Computed values

With HSE06 hybrid DFT, we obtain for AsCa₂MgSb (#36) an electronic dielectric constant of 8.28, a real part of the refractive index of 2.88, a n_max − n_min of 0.018, a sub-bandgap reflectance of 0.235 and an electronic part of the polarisability (α_el) of 23.3 Å³ per formula unit. Calculations on thallous chloride (#63) with r2SCAN and r2SCAN+rVV10 yield an electronic dielectric constant of 4.76, a lattice contribution to the static dielectric constant of 14.7, a real part of the refractive index of 2.18, a n_max − n_min of 0.145, a sub-bandgap reflectance of 0.138 and an electronic part of the polarisability (α_el) of 7.80 Å³ per formula unit. In experiments on TlCl (Pm-3m), the electronic permittivity is 5.1 (square of refractive index) and the refractive index is 2.247 (at 589 nm). Calculations on C₂GdKO₆ (#15) with r2SCAN and HSE06 yield an electronic dielectric constant of 2.63, a lattice contribution to the static dielectric constant of 5.17, a real part of the refractive index of 1.62, a n_max − n_min of 0.124, a sub-bandgap reflectance of 0.056 and an electronic part of the polarisability (α_el) of 11.2 Å³ per formula unit. Calculations on Ba₂HfS₃Se (#71) with r2SCAN and r2SCAN+rVV10 yield an electronic dielectric constant of 6.38, a lattice contribution to the static dielectric constant of 36.3, a real part of the refractive index of 2.53, a n_max − n_min of 0.170, a sub-bandgap reflectance of 0.187 and an electronic part of the polarisability (α_el) of 30.5 Å³ per formula unit. Calculations on alpha-Al₄C₄Si with HSE06 hybrid DFT yield an electronic dielectric constant of 6.93, a real part of the refractive index of 2.63, a n_max − n_min of 0.167, a sub-bandgap reflectance of 0.202 and an electronic part of the polarisability (α_el) of 16.0 Å³ per formula unit. Calculations on AsGePZn (#9) with r2SCAN meta-GGA yield an electronic dielectric constant of 11.8, a lattice contribution to the static dielectric constant of 1.63, a real part of the refractive index of 3.44, a n_max − n_min of 0.070, a sub-bandgap reflectance of 0.302 and an electronic part of the polarisability (α_el) of 15.8 Å³ per formula unit. Calculations on AlO₆RuSr₂ (#225) with r2SCAN and HSE06 yield an electronic dielectric constant of 5.17, a lattice contribution to the static dielectric constant of 17.6, a real part of the refractive index of 2.27, a n_max − n_min of 0.000, a sub-bandgap reflectance of 0.151 and an electronic part of the polarisability (α_el) of 15.8 Å³ per formula unit. Calculations on F₅SnW (#15) with r2SCAN+U and HSE06 (remark: has imaginary modes) yield an electronic dielectric constant of 2.98, a real part of the refractive index of 1.73, a n_max − n_min of 0.087, a sub-bandgap reflectance of 0.071, an electronic part of the polarisability (α_el) of 10.0 Å³ per formula unit and a wavenumber of the highest-lying longitudinal polar phonon of 542 cm-1. Calculations on NiF3 (R-3) with HSE06 hybrid DFT yield an electronic dielectric constant of 4.00, a real part of the refractive index of 2.00, a n_max − n_min of 0.073, a sub-bandgap reflectance of 0.111 and an electronic part of the polarisability (α_el) of 5.11 Å³ per formula unit. With HSE06 hybrid DFT, we obtain for neodymium oxide bromide (#129) an electronic dielectric constant of 3.94, a real part of the refractive index of 1.99, a n_max − n_min of 0.122, a sub-bandgap reflectance of 0.109 and an electronic part of the polarisability (α_el) of 7.80 Å³ per formula unit. Calculations on Fe2GeS4 (Pnma) with HSE06 hybrid DFT yield an electronic dielectric constant of 6.91, a real part of the refractive index of 2.63, a n_max − n_min of 0.187, a sub-bandgap reflectance of 0.201 and an electronic part of the polarisability (α_el) of 20.7 Å³ per formula unit. Calculations on NaNbS₂ (#194) with r2SCAN meta-GGA yield an electronic dielectric constant of 10.6, a lattice contribution to the static dielectric constant of 1.50, a real part of the refractive index of 3.26, a n_max − n_min of 1.349, a sub-bandgap reflectance of 0.281 and an electronic part of the polarisability (α_el) of 13.0 Å³ per formula unit. With r2SCAN and HSE06, we obtain for copper(II) hexafluorotitanate (#2) an electronic dielectric constant of 2.48, a lattice contribution to the static dielectric constant of 5.37, a real part of the refractive index of 1.58, a n_max − n_min of 0.036, a sub-bandgap reflectance of 0.050 and an electronic part of the polarisability (α_el) of 7.99 Å³ per formula unit. With HSE06 hybrid DFT, we obtain for MnNaO₄V (#62) an electronic dielectric constant of 3.79, a real part of the refractive index of 1.95, a n_max − n_min of 0.075, a sub-bandgap reflectance of 0.103 and an electronic part of the polarisability (α_el) of 9.96 Å³ per formula unit. Calculations on Ga₆La₄O₁₅ (#46) with r2SCAN meta-GGA yield an electronic dielectric constant of 3.85, a lattice contribution to the static dielectric constant of 17.3, a real part of the refractive index of 1.96, a n_max − n_min of 0.038, a sub-bandgap reflectance of 0.105 and an electronic part of the polarisability (α_el) of 39.4 Å³ per formula unit. With r2SCAN meta-GGA, we obtain for Y3MgAlS7 (P63) an electronic dielectric constant of 6.06, a lattice contribution to the static dielectric constant of 8.95, a real part of the refractive index of 2.46, a n_max − n_min of 0.003, a sub-bandgap reflectance of 0.178 and an electronic part of the polarisability (α_el) of 37.6 Å³ per formula unit.